Within HSE, Ba2Mg4CoPt (space group C2/m) (2/2 SL) is found to have a magnetic moment of 0.22 μB/atom.
ordered Fe3Al0.5Ga0.5 (space group Pmmm) (3/3 SL) was studied in r²SCAN, where its magnetic moment equals 1.78 μB/atom.
U2SOTe2 (space group P21/m) (2/2 SL) was studied in GGA-PBEsol, where its magnetic moment equals 0.66 μB/atom.
Within r2SCAN-L, HfFeIr2Co2Al2 (space group P-4m2) is found to have a magnetic moment of 0.75 μB/atom.
Y2Co3RuGe4 (space group P-4m2) was studied in MGGAC, where its magnetic moment equals 0.09 μB/atom.
Cr3Fe3N2 (space group P321) (1 + 1 superlattice) was studied in mBEEF, where its magnetic moment equals 1.14 μB/atom.
Within GGA-PBEsol, MoAu3 (space group I4/mmm) is found to have a magnetic moment of 0.22 μB/atom.
Within HSE, USbTe (space group P4/nmm) is found to have a magnetic moment of 0.94 μB/atom. Experimentally, it has a saturation moment per atom of 0.6433 μB (2 K, vibrating-sample magnetometry).
Within r²SCAN, ZrMnCoPb (space group F-43m) (remark: not the ground state; doubtful: the cells may be in different spin or electronic states, so their differences needn't come from the stated change) is found to have a magnetic moment of 1.13 μB/atom.
Co3Pt (space group Pmmn) was studied in MS-B86bl, where its magnetic moment equals 1.45 μB/atom.
Within GGA-PBEsol, MnPd4Ni3 (space group I4/mmm) is found to have a magnetic moment of 0.88 μB/atom.
YLuCr2O8 (space group I-4m2) (1 + 1 superlattice) was studied in HSE, where its magnetic moment equals 0.17 μB/atom.
Within GGA-PBEsol, Na2TiAlTe4 (space group P-3m1) (2/2 SL) is found to have a magnetic moment of 0.11 μB/atom.
GdZr2Pd2 (space group I4/mmm) was studied in MVS, where its magnetic moment equals 1.54 μB/atom.
Within HSE, vanadium(IV) telluride (space group P-3m1) is found to have a magnetic moment of 0.51 μB/atom.
Mn2VSi (space group F-43m) was studied in PBEsol+SOC (remark: doubtful), where its magnetic moment equals 0.25 μB/atom.
ordered MnAl0.5In0.5 (space group P4/mmm) was studied in r²SCAN, where its magnetic moment equals 1.72 μB/atom.
Within r²SCAN, Pd2Pt2CoNi (space group P21/m) (2 + 2 superlattice) is found to have a magnetic moment of 0.75 μB/atom.
Within GGA-PBEsol, triiron aluminide (space group Pm-3n) is found to have a magnetic moment of 1.55 μB/atom. Measurements on Fe3Al (Fm-3m) find a saturation moment per atom of 1.3 μB.
Nb4Mn3Fe (space group Pmmm) was studied in GGA-PBEsol, where its magnetic moment equals 0.08 μB/atom.
Within PBEsol+SOC, LiSmSe2 (space group R-3m) is found to have a magnetic moment of 1.24 μB/atom.
Mg2LaSmCu4 (space group P-3m1) (2/2 SL) was studied in HISS, where its magnetic moment equals 0.80 μB/atom.
TiNbFe3Pt3 (space group Pmmm) (2/2 SL) was studied in r²SCAN (remark: doubtful), where its magnetic moment equals 0.60 μB/atom.
Within r²SCAN, FeRhPt (space group I4mm) (remark: not the ground state) is found to have a magnetic moment of 1.49 μB/atom.
Within HSEsol, Ti4CrMoCo2 (space group P4/mmm) (1/1 SL) is found to have a magnetic moment of 0.45 μB/atom.
Within r²SCAN, TiMnCo4Sn2 (space group P4/nmm) (2/2 SL) is found to have a magnetic moment of 0.88 μB/atom.
Within LDA, PtPdNiAl (space group Pmmm) is found to have a magnetic moment of 0.05 μB/atom.
Within GGA-PBEsol, xenotime-type gadolinium(III) arsenate is found to have a magnetic moment of 1.17 μB/atom.
Within WC, Fe2CoPt (space group I4/mmm) is found to have a magnetic moment of 1.81 μB/atom.
Within GGA-PBEsol, Ti2TaWMo2Co2 (space group Pmm2) (2 + 2 superlattice) is found to have a magnetic moment of 0.18 μB/atom.
Sc2HfTiRu2Co2 (space group P4mm) (1 + 1 superlattice) was studied in r²SCAN, where its magnetic moment equals 0.10 μB/atom.
WPt2Co (space group Ama2) was studied in r2SCAN+rVV10, where its magnetic moment equals 0.36 μB/atom.